Calculated properties

Crystal & Space group & System & experiment & Method & Remark & Result \\
\hline
Tl$_7$HgRu$_8$O$_{28}$ & R-3m & - & - & r2SCAN meta-GGA & the magnetic order is undecided & largest site-resolved magnetic moment 1.18 μB; magnetisation μ$_{0M}$ 0.00 T \\
YSnF$_7$ & P2$_1$ & - & volume 14.43 Å³/atom (293 K, diffraction) & r2SCAN+rVV10 & - & average volume per atom 14 A^3/atom \\
CaPtAl & Pnma & (1 1 2) surface & - & r2SCAN meta-GGA & - & surface formation energy 1.1 J/m^2 \\
LiBi$_3$O$_3$SICl & P2$_1$/m & - & - & r2SCAN+rVV10 & - & B$_0$ 40 GPa \\
Cu$_2$HgGeSeS$_3$ & Cm & - & - & HSE06 hybrid DFT & - & calculated minimum direct band gap 0.94 eV; calculated SOC-corrected band gap 0.94 eV \\
Hf3SnO2(AsO4)4 & Cm & - & - & r2SCAN meta-GGA & - & formation energy from the elements -2.2 eV atom⁻¹ \\
Ba3CaSn2RuO10 & P-1 & - & - & r2SCAN meta-GGA & - & calculated density 6.53 g/cm^3; formation energy ΔE$_{cp}$ relative to the most competing phases 79 meV per atom; cohesive energy 5.27 eV atom⁻¹; density of states at the Fermi level 0.12 per eV per atom \\
RhPd$_3$In$_3$Ga & P4/nmm & (1 1 4) surface & - & r2SCAN meta-GGA & - & surface formation energy 0.9 J/m^2 \\
AgInSnSe$_2$S$_2$ & Imma & (1 2 1) surface & - & r2SCAN+rVV10 & perhaps lowered by a distortion & surface formation energy 0.5 J/m^2 \\
Mg$_5$Zn$_3$O$_8$ & I4/mmm & - & - & r2SCAN meta-GGA & - & B$_0$ 176 GPa \\
CsAuTe & Pmma & - & volume 39.55 Å³/atom (diffraction) & r2SCAN meta-GGA & - & average volume per atom 41 A^3/atom \\
BaHfTe$_3$ & Pnma & elements: metals & - & r2SCAN+rVV10 & - & lowest formation energy of an A$_B$ + B$_A$ antisite defect pair 3.35 eV \\
Hf$_3$Zr$_2$Nb$_3$N$_8$ & Cmme & - & - & r2SCAN meta-GGA & - & G-modulus 151 GPa; modulus of elasticity in tension 385 GPa \\
ThSiC$_2$ & P2$_1$/c & elements: metals & - & r2SCAN meta-GGA & - & lowest formation energy of an A$_B$ + B$_A$ antisite defect pair 4.00 eV \\
BaPbS$_2$ & P2$_1$/c & - & - & r2SCAN+rVV10, without spin-orbit coupling, over all directions & - & average electron effective mass 0.30 m_e \\
InGaAl2Sb4 & I-42m, tetragonal & - & - & r2SCAN meta-GGA & - & average volume per atom 31 A^3/atom \\